vdW-DF run on zinc tungstate(001) (space group P2/c), 5.0 Å thick film finished: E_vac − E_CBM = 3.99 eV
DFT-PBEsol run on Hf1 Se8 Sn3, 2D form finished: E_vac − E_CBM = 5.73 eV
DFT (LDA) run on ZrPtSi (space group F-43m), (110) surface, 10.7 Å film finished: E_vac − E_CBM = 3.65 eV
PBE+D3(BJ) run on GaS (space group P63mc), sheet, 1 layer finished: E_vac − E_CBM = 3.77 eV
DFT-PBE run on magnesium oxide(100) (space group P4_2/mnm), 13.9 Å thick film finished: E_vac − E_CBM = 2.53 eV [lab value: MgO (Fm-3m): electron affinity 0.85 eV]
DFT-r2SCAN run on B1 lead sulfide(001), 14.9 Å thick film finished: E_vac − E_CBM = 3.34 eV [lab value: PbS (Fm-3m): electron affinity 4.6 eV (300 K)]
DFT-PBE run on cubic diamond (carbon), (111) facet, H-capped slab of thickness 10.3 Å finished: E_vac − E_CBM = 0.83 eV
HSE06@PBE run on demicheleite-(I) (bismuth sulfoiodide), (010) facet, 8.3 Å thick film finished: E_vac − E_CBM = 3.83 eV [lab value: BiSI (Pnma): electron affinity 4.3 eV (film, nanostructure, UPS ionisation energy minus optical gap)]
PBE0@PBE run on HfZrO4 (space group P21), (001) surface, 5.2 Å film finished: E_vac − E_CBM = 1.04 eV
DFT-PBE run on Al2 As3 Ga3 P2(11-20) (space group R3m), 8.0 Å thick film finished: E_vac − E_CBM = 4.09 eV
DFT-PBEsol run on ordered Sn0.5Si0.5O2(010) (space group Cmmm), 6.5 Å thick film finished: E_vac − E_CBM = 5.95 eV
DFT-PBEsol run on hexagonal cadmium telluride(10-10), 8.1 Å thick film finished: E_vac − E_CBM = 4.00 eV [lab value: CdTe (F-43m): electron affinity 4.28 eV]
DFT-HSE06 run on Cd1 Hg1 S1 Te1(11-20) (space group P3m1), 4.4 Å thick film finished: E_vac − E_CBM = 3.41 eV
DFT-HSE06 run on ordered Si0.5Sn0.5(001) (space group Pmma), H-capped slab of thickness 6.1 Å finished: E_vac − E_CBM = 3.63 eV
HSE06@PBE run on La2S3 (space group Pnma), (010) surface, 6.1 Å film finished: E_vac − E_CBM = 2.50 eV
DFT-PBE run on ordered InP0.5Sb0.5(11-20) (space group P3m1), 17.8 Å thick film finished: E_vac − E_CBM = 4.31 eV
DFT-PBEsol run on sodium antimonite(001) (space group C2/c), 10.9 Å thick film finished: E_vac − E_CBM = 3.22 eV
vdW-DF-cx run on SnPbS2 (space group P4/mmm), (110) surface, 5.9 Å film finished: E_vac − E_CBM = 3.02 eV
DFT-PBEsol run on SrBr2 (space group Pnma), (100) surface, 11.5 Å film finished: E_vac − E_CBM = 2.89 eV
PBE+D3 run on argutite (germanium dioxide), (001) facet, 7.3 Å thick film finished: E_vac − E_CBM = 6.57 eV
DFT-r2SCAN run on hexagonal Na3P (space group P63/mmc), (0001) surface, 17.5 Å film finished: E_vac − E_CBM = 1.77 eV
revPBE run on Sc2InN3, (001) film, about 10 Å thick ({110} on the underlying cubic axes), with Y for the outermost Sc finished: E_vac − E_CBM = 1.64 eV
DFT-r2SCAN run on β-cristobalite SiO2 (space group I-42d), (110) surface, 10.6 Å film finished: E_vac − E_CBM = 4.08 eV [lab value: SiO2 (phase not stated): electron affinity 0.9 eV]
SCAN run on CdHgTe2 (space group P3m1), (11-20) surface, 11.5 Å film finished: E_vac − E_CBM = 4.25 eV
DFT-PBE run on Al1 N2 Y1(11-20) (space group P3m1), 3.5 Å thick film finished: E_vac − E_CBM = 1.77 eV
DFT-PBEsol run on aluminum monoxycarbide(11-20) (space group P-6m2), 8.6 Å thick film finished: E_vac − E_CBM = 2.92 eV
r2SCAN+D3(BJ) run on ordered GaTe0.5Se0.5 (space group P6_3mc), 2D form, 1 monolayer (remark: doubtful) finished: E_vac − E_CBM = 3.98 eV
HSE06@PBE run on vacancy-ordered double perovskite Cs2SnCl6 (space group Fm-3m), (110) surface, 11.0 Å film finished: E_vac − E_CBM = 4.10 eV
DFT-PBEsol run on Cd1 Mg1 S4 Zn2(11-20) (space group P3m1), 9.8 Å thick film finished: E_vac − E_CBM = 3.73 eV
DFT-PBEsol run on antifluorite lithium telluride(110), 11.5 Å thick film finished: E_vac − E_CBM = 2.56 eV
DFT (LDA) run on rhombohedral tungsten disulfide, 2D form, number of layers: 4 (remark: doubtful) finished: E_vac − E_CBM = 4.19 eV
DFT-PBE run on scheelite-type rubidium pertechnetate(001), 9.8 Å thick film finished: E_vac − E_CBM = 3.79 eV